First-principles data

| Compound | Symmetry | Case | observed | Method | Remark | Atomic volume [Å³ per atom] |
|---|---|---|---|---|---|---|
| LaFeSi | P4/nmm | at 15 GPa | - | PET-MAD-S 1.6 (machine-learned potential) | - | 16.5 |
| Ag7InO4 | C2/m | - | - | PBEsol | - | 17.7 |
| rhombohedral SbI3 | - | - | volume = 42.20 Å³/atom (diffraction) | r²SCAN+D3(BJ) | - | 41.6 |
| HfCoNiSi2 | I-4m2 | +2.4% biaxial strain in the (001) plane | - | PET-OMat-S (machine-learned potential) | - | 13.7 |
| Ga3InSb4 | Pm | -4.5% uniaxial strain parallel to [001] | - | PET-MAD-S 1.6 (machine-learned potential) | - | 29.7 |
| CdBeSeTe | Amm2 | - | - | PBEsol | - | 22.2 |
| NbScO4 | P-4m2 | at a pressure of 15 GPa | - | SevenNet-0 (machine-learned potential) | doubtful | 9.8 |
| Pt2GaSb | Pmn21 | +1.2% biaxial strain in the (001) plane | - | PET-OMAD-S (machine-learned potential) | - | 17.8 |
| Al4As3Sb | Amm2 | - | - | PET-OMat-S (machine-learned potential) | - | 25.2 |
| Sn | Pm-3m | - | Sn (I41/amd): volume = 27.05 Å³/atom (diffraction) | MACE-MPA-0 (machine-learned potential) | - | 29.2 |
| FeMoPBi | P3m1 | - | - | LDA | doubtful | 15.9 |
| MoNbS4 | P-6m2 | +2.4% biaxial strain in the (0001) plane | - | r²SCAN+D3(BJ)-ATM | - | 19.7 |